Nb2O5 (Pmmn) by BLYP => orientationally averaged effective hole mass (harmonic average) 2.232 m_e
tetragonal TiSrO3, -3% (001) biaxial strain, out-of-plane dimension fixed by DFT-LDA => lowest optical phonon frequency at Γ (imaginary shown as negative) 114.8 cm⁻¹
NiTiSi4 (R-3m) by DFT (PBE) => ΔHf -0.34 eV per atom
GeBi2Te4, free-standing 2D crystal, under an in-plane biaxial strain of +1.6% by r2SCAN meta-GGA (remark: doubtful) => E_vac − E_VBM 5.50 eV
AgPtTi2 (P4/mmm) by DFT (PBE) => V/N 16.4 Å3/atom
TaScO4 (C2/c) by r2SCAN meta-GGA => V/N 11.0 Å3/atom
SnPbSTe (R3m) by DFT (PBE) => ΔHf -0.39 eV per atom
NbZrHf2O8 (I-42m) by MACE-MPA-0 (machine-learned potential) => ΔHf -3.36 eV per atom
Hf2PbBaO6 (I4mm) by r2SCAN meta-GGA (remark: doubtful) => orientationally averaged effective hole mass (harmonic average) 1.147 m_e
VSr2Si2O8 (P4bm) by PBE+U => largest single-site spin moment (m_max) 1.040 μB
Sn2Ge3Te5 (C2/m), sheared by +3.6% between the [100] and [010] axes by DFT-LDA (remark: doubtful: the gap is so narrow that the bands may be crossed or inverted) => calculated VBM–CBM gap 0.02 eV
ZnCdO2 (P3m1), -2.25% (0001) biaxial strain, out-of-plane dimension fixed by PET-OMAD-S (machine-learned potential) => energy difference ΔE with respect to the unstrained lattice 10.82 meV/atom, mean biaxial stress (tension positive) -5.804 GPa
2H-WS2 by rev-vdW-DF2 => Hill-averaged shear modulus GH 43.59 GPa, Young's modulus (Voigt–Reuss–Hill average) 105.2 GPa, ΔE relative to R3m -0.87 meV/atom, Poisson's ratio νH in the Hill approximation 0.206 [experiment: WS2 (P63/mmc): Young's modulus = 302.4 GPa (monolayer)]
FeCaOS (Cmcm) by MACE-MPA-0 (machine-learned potential) => V/N 16.9 Å3/atom [experiment: FeCaOS (P63mc): volume = 17.29 Å³/atom (293 K, diffraction)]
Zn4SeTe3 (R3m) by DFT (PBE) => V/N 28.0 Å3/atom
Al3Cu2Co (P4/mmm) by SCAN => net spin moment 0.12 μB/atom
SnTiBa2O6 (Fm-3m) by DFT (PBEsol) (remark: doubtful) => conduction-band effective mass 0.47 m_e
Ti2Zr2HfN5 (I4/mmm), -2.4% biaxial strain parallel to (110) by DFT (PBE) => V/N 10.8 Å3/atom
InSc2Y3N6 (P2/m), uniaxial strain ∥ [100]: -1.5% by DFT (PBEsol) => V/N 12.9 Å3/atom
Mo3WTe8 (Pm), +1% biaxial strain parallel to (001) by DFT-LDA => D(E) averaged from about 0.4 eV below to about 0.4 eV above EF 0.351 states/eV per atom
Ba2ZrTiO6 (P4/mmm), at 8 GPa by DFT (PBE) => conduction-band effective mass 0.61 m_e
Si2GeSn (R3m), +1% axial strain along [0001] at fixed cross-section by DFT (PBE) => average nearest-neighbor distance 2.486 angstrom, d_min(Ge–first shell) 2.431 angstrom, first-shell Ge bond distance (max.) 2.600 angstrom
Co8WNbTi2 (Pmm2) by SevenNet-l3i5 (machine-learned potential) => bulk modulus K 206 GPa
NiAs-type MnSe, -2% biaxial strain parallel to (0001) by DFT (PBE) => lattice parameter a 3.709 angstrom, unit cell dimension c 6.239 angstrom, crystallographic density Dx 5.984 g/cm³, average nearest-neighbor distance 2.649 angstrom, d_min(Mn–first shell) 2.649 angstrom, first-shell Mn bond distance (max.) 2.649 angstrom [experiment: unstrained MnSe (NiAs type, P63/mmc): a = 3.87, c = 6.3 Å (powder, 4.2 K, neutron diffraction); unstrained MnSe (α, NaCl type, Fm-3m): density = 5.456 g/cm³ (X-ray lattice constant)]